Calculated properties

Au2O3 (Fdd2), (010) surface, 6.4 Å film by r2SCAN -> electron affinity 6.36 eV
Ge1 Si5 (I-4m2, tetragonal), (1 0 0) surface, 7.8 Å layer with hydrogen surface passivation by LDA -> electron affinity 3.63 eV
tetradymite-type Bi2Se2Te, atomically thin sheet, thickness 1 layer by PBEsol+D3(BJ) -> electron affinity 4.59 eV
wurtzite zinc(II) oxide, (10-10) surface, 5.7 Å thick by LDA -> electron affinity 4.96 eV [experiment: electron affinity = 4.6 eV ((10-10) face)]
Rb2S (rubidium sulphide), slab model of the (111) surface, thickness ≈ 9 Å, K substituted for the outermost Rb by PBE -> electron affinity 1.42 eV
Al1 Ga2 In1 P4 (Cm, monoclinic), (0 1 0) surface, 5.9 Å thick by PBE+D3(BJ) -> electron affinity 4.47 eV
Al1 K1 Te2 (I4/mcm, tetragonal), (1 0 1) surface, 10.7 Å thick by HSE06@PBE -> electron affinity 2.56 eV
In2 N1 P1 (P3m1, trigonal), (11-20) surface, 5.7 Å thick by PBEsol -> electron affinity 4.62 eV
cristobalite-type germanium oxide (P4_12_12, tetragonal), (0 0 1) surface, 7.3 Å thick by SCAN -> electron affinity 6.19 eV
zinc-blende GaAs (F-43m), (110) surface, 16.3 Å film by LDA -> electron affinity 4.31 eV [experiment: electron affinity = 4.07 eV (single crystal, (110) face, photoelectric threshold minus gap)]
PbSnSeTe (R3m), (11-20) surface, 4.4 Å film by PBEsol -> electron affinity 3.60 eV
Ge1 Si1 Sn1 (C2/m, monoclinic), (1 1 0) surface, 7.9 Å layer with hydrogen surface passivation by PBEsol -> electron affinity 3.34 eV
Sb4 Se1 Te5 (C2/m, monoclinic), (0 1 0) surface, 4.2 Å thick by r2SCAN -> electron affinity 3.55 eV
Mo1 Se2 Te2 W1 (Pm, monoclinic), atomically thin sheet, thickness 1 layer by rev-vdW-DF2 -> electron affinity 3.84 eV
Hf2Zr3S10, sheet by revPBE -> electron affinity 5.05 eV
Al1 As3 Ga2 (P3m1, trigonal), (11-20) surface, 8.0 Å thick by PBE+D3(BJ) -> electron affinity 4.06 eV